DFT results

Experimentally, VN (Fm-3m) has a volume of 8.82 Å³/atom (293 K, diffraction). At the B3LYP level, rock-salt vanadium(III) nitride shows a volume of 9 Å³/atom.
According to LC-ωPBE, RbBa2P5O15 (space group Pc) (at the r²SCAN equilibrium geometry) has a calculated band gap of 12.8 eV.
Experiment gives Na3MoO4Cl (P4/nmm) a = 7.494, c = 5.341 Å (296 K, diffraction). According to rev-vdW-DF2, Na3MoO4Cl (space group P4/nmm) has a lattice constant a of 7.499 Å and a lattice constant c of 5.329 Å.
At the GGA-PBEsol level, lanthanum tetraboride (LaB4) (space group P4/mbm) shows a formation energy of -0.6 eV/atom.
At the PBE0 level, K3Nb2AsSe11 (space group Cc) (at the r2SCAN+rVV10 geometry) shows a calculated band gap of 2.6 eV.
Experiment gives MnPt (P4/mmm) an ordered moment of 4.3 μB (for Mn, atomically ordered). According to revPBE, CuAu-I-type platinum manganese has a spin moment of Mn of 3.77 μB.
At the revTPSS level, AlB2-type scandium diboride shows an elastic constant C33 of 386 GPa, an elastic constant C44 of 200 GPa and an elastic constant C66 of 233 GPa.
According to PBE+U, Be3Mn4Si3O12S (space group P-43n) has an elastic constant C33 of 160 GPa, an elastic constant C44 of 52.4 GPa and an elastic constant C66 of 52.4 GPa.
According to r2SCAN+rVV10, cubic gadolinium sesquioxide has a magnetic moment of 0.0 μB/atom.
According to B3LYP, cadmium dichloride (CdCl2) (space group R-3m) (remark: it relaxed far from the starting structure; the highest of several in any direction) has a LO phonon at Γ of 222 cm⁻¹.
At the rev-vdW-DF2 level, YB6 (space group Pm-3m) shows an elastic constant C33 of 460 GPa, an elastic constant C44 of 32.3 GPa and an elastic constant C66 of 32.3 GPa.
In experiments on Tl2O3 (Ia-3), the band gap is 1.6 eV (avicennite). According to HSE, cubic dithallium trioxide (at the r²SCAN equilibrium geometry) has a calculated band gap of 0.2 eV.
At the r2SCANh level, LuCd4O(BO3)3 (space group Cm) (at the r²SCAN equilibrium geometry) shows a calculated least direct gap of 3.63 eV.
Experimentally, Na2B8O13 (P21/c) has a volume of 10.70 Å³/atom (diffraction). At the r2SCAN+rVV10 level, Na2B8O13 (space group P21/c) shows a volume of 10 Å³/atom.
When HfPtSn (F-43m) is measured, the volume is 20.94 Å³/atom (diffraction). According to AM05, half-Heusler HfPtSn has a volume of 21 Å³/atom.
Measurements on PtHg2 (P4/mmm) find a formation enthalpy of -5.5 kcal/mol. According to r²SCAN, PtHg2 (space group P4/mmm) has a formation energy of -0.1 eV/atom.
At the r2SCAN+D3 level, CeRhAs (space group Pnma) (remark: in its own antiferromagnetic order) shows a magnetic moment of 0.0 μB/atom.
In the lab, InGaO3 (β-Ga2O3 type, C2/m) shows a band gap of 3.3 eV (approximate). According to QSGW with the vertex, hexagonal InGaO3 (at the r²SCAN equilibrium geometry) has a calculated least direct gap of 4.95 eV.
Measurements on HgGa2S4 (I-4) find a volume of 22.21 Å³/atom (diffraction). According to HSE06+D3, defect chalcopyrite mercury gallium sulfide has a volume of 22 Å³/atom.
As measured, EuS (Fm-3m) has a bulk modulus of 60 GPa. At the r2SCAN+rVV10 level, rock-salt europium sulphide shows a bulk modulus of 57 GPa.
As measured, KSbSe2 (P-1) has a volume of 30.48 Å³/atom (diffraction). According to vdW-DF2, KSbSe2 (space group P-1) has a volume of 35 Å³/atom.
According to r2SCAN0, Pb4V2O4(Se2O5)(SeO3)4 (space group Fdd2) has a calculated band gap of 4.7 eV.
In experiments on K2CrO4 (Pnma), the volume is 16.84 Å³/atom (diffraction). According to vdW-DF2, tarapacaite (dipotassium chromate) has a volume of 17 Å³/atom.
According to HSE, gamma-dinickel orthosilicate (remark: in its own antiferromagnetic order) has a magnetic moment of 0.0 μB/atom.
According to evGW0, TlBiTe2 (space group R-3m) (on the r2SCAN+rVV10 structure) has a calculated least direct gap of 0.80 eV.
In the lab, CaV2O6 (C2/m) shows a = 10.063, b = 3.674, c = 7.04 Å (powder, synchrotron X-ray diffraction, on the paper's own axes). At the revPBE level, calcium metavanadate (CaV2O6) (space group C2/m) (remark: it relaxed far from the starting structure) shows a lattice constant a of 11.018 Å, a lattice constant b of 3.678 Å, a lattice constant c of 7.290 Å and a cell angle β of 99.98 degrees.
At the B3LYP level, EuPd2Si2 (space group I4/mmm) shows a spin moment of Eu of 6.88 μB.
In the lab, Mn3Ta2O8 (I41/a) shows a volume of 11.81 Å³/atom (100 K, diffraction). At the revTPSS level, Mn3Ta2O8 (space group I41/a) shows a volume of 12 Å³/atom.
In the lab, NbB2 (P6/mmm) shows a = 3.089, c = 3.3 Å (ε, AlB2 type). According to r2SCAN+D3, AlB2-type niobium diboride (space group P6/mmm) has a lattice constant a of 3.091 Å and a lattice constant c of 3.305 Å.
Experimentally, BeTe (F-43m) has a refractive index of 2.65 (at 589 nm). At the r2SCAN with independent particles and G0W0's gap, at long wavelengths level, B3 beryllium telluride (at the r²SCAN equilibrium geometry) shows a refractive index of 2.49 and a birefringence of 0.000.
At the r2SCAN+D3 level, GdAg2 (space group I4/mmm) shows a spin moment of Gd of 7.14 μB.
Measurements on TaPd3 (I4/mmm) find a = 3.89 Å (TiAl3 type (DO22)). According to optB88-vdW, D022 TaPd3 (space group I4/mmm) has a lattice constant a of 3.924 Å and a lattice constant c of 8.056 Å.